Simulation summary

RbCdSbBr2Cl4 [C2]; optPBE-vdW; formation energy -1.35 eV atom⁻¹
AuCu [R-3m, No. 166]; r2SCAN+SOC (remark: doubtful: it includes the strain energy of another functional's geometry); formation energy 0.01 eV atom⁻¹ [experimental value: AuCu (phase not stated): formation enthalpy = -4.46 kcal/mol (298.15 K)]
Pb2CdSTe2(10-10) surface [P-3m1, No. 164], 11.3 Å thick film; DFT-r2SCAN; surface energy per unit area 0.36 J m-2
SrCF [C2/m, No. 12], Si substitutional on C, 1 of 8 replaced; DD-r2SCANH; theoretical widest band gap in the vicinity of the Fermi level 4.821 eV; theoretical energy separation between the highest filled and lowest empty states 4.821 eV
TlO3Cl [R3m], (11-20) surface, 8.9 Å film; DFT (LDA); E_vac − E_CBM 3.02 eV
InGaWO6(1 0 0) surface [P-42_1m, No. 113], 7.0 Å thick film; mBEEF (remark: doubtful: the cells may differ in a second way, such as a distortion that only some of them made, so their differences needn't come from the stated change); ionisation energy 8.12 eV
Zr2PtPdAl2 [P-6m2, No. 187]; r2SCAN+SOC; DOS near EF (about ±0.4 eV) 0.614 states/eV per atom
2H delafossite CuAlO2, Fe substitutional on Cu, 1 of 8 replaced; PBEsol+DMFT; maximum long-time d-shell magnetic moment in the paramagnetic phase 3.194 μ_B; largest instantaneous d-electron local moment 3.291 μ_B
WMn2Al(1 1 0) surface [Fm-3m, No. 225], 6.2 Å thick film; DFT-PBEsol; workfunction 4.89 eV
Zr2Fe3Ge [P6_3/mmc, No. 194], Si substitutional on Ge, 1 of 6 replaced; DFT-PBEsol; DOS near EF (about ±0.4 eV) 0.679 states/eV per atom; spin polarisation of the electronic states near the Fermi level -11.19 %; total spin magnetic moment of the cell 23.5 μ_B; maximum atom-resolved spin moment 1.610 μ_B
CoI2O6 [P21], (001) surface, 9.3 Å film; DFT-HSE06; theoretical band gap 4.44 eV [experimental value: bulk CoI2O6 (P21): band gap = 3.7 eV (powder, optical absorption edge)]
Cr5P4 [I4/m, No. 87], Mo substitutional on Cr (12-fold site), 1 of 15 replaced; DFT-r2SCAN; DOS near EF (about ±0.4 eV) 0.516 states/eV per atom
CrB4(0 0 1) surface [Pnnm, No. 58], 8.5 Å thick film; r2SCAN+rVV10; DOS near EF (about ±0.2 eV) 0.208 states/eV per atom; spin polarisation of the electronic states near the Fermi level -24.89 %; maximum atom-resolved spin moment 1.087 μ_B
IrCo4Al5(1 0 1) surface [P4/mmm, No. 123], 11.2 Å thick film; HSE12s (remark: doubtful); workfunction 4.12 eV
antifluorite Mg2Ge [Fm-3m, No. 225], Y substitutional on Mg, 1 of 32 replaced; PET-OMAD-S (machine-learned potential); ΔE_sub -0.54 eV
CaSc4Ga5(1 1 0) surface [P4/mmm, No. 123], 7.1 Å thick film; r2SCAN+D3(BJ); workfunction 3.85 eV
Sc6BiO12 [R-3, No. 148]; DFT-PBEsol (remark: without LO-TO splitting); ω_max(Γ) 642 1/cm
LaVO4 [P21/c], Ce substituting for La, 1 in 4; PBEsol+U; total spin magnetic moment of the cell 1 μ_B; maximum atom-resolved spin moment 0.980 μ_B
InAl4AsSb4 [R3m, No. 160], neutral Sb vacancy (site 2 of 4), 70-atom cell, chemical potentials of the pure elements; SCAN+rVV10 (remark: doubtful: it includes the strain energy of another functional's geometry); formation energy 2.78 eV
cubic BaZrO3 [Pm-3m, No. 221], Si substitutional on O, 4.17% Si doping; DFT-PBEsol; total spin magnetic moment of the cell 2 μ_B; maximum atom-resolved spin moment 0.682 μ_B
Cd7ZnS8 [Imm2], neutral S vacancy (next to 5 Cd and 1 Zn), 32-atom cell; WC; theoretical energy separation between the highest filled and lowest empty states 0.044 eV
TiTa [P4/nmm], (001) surface, 6.4 Å film; EAM (force field); surface energy per unit area 1.25 J m-2
NbS2 [P-6m2, No. 187], two-dimensional (2D) nanosheet, layer count 4; DFT (LDA); theoretical band gap 0.00 eV [experimental value: bulk NbS2 (phase not stated): band gap = 0 eV (a metal, no gap)]
Cd3PbTa4O14 [R-3m]; MACE-MPA-0+D3(BJ) (machine-learned potential); aggregate shear-wave velocity VS 3.173 km s⁻¹; ΘD (elastic) 444.2 K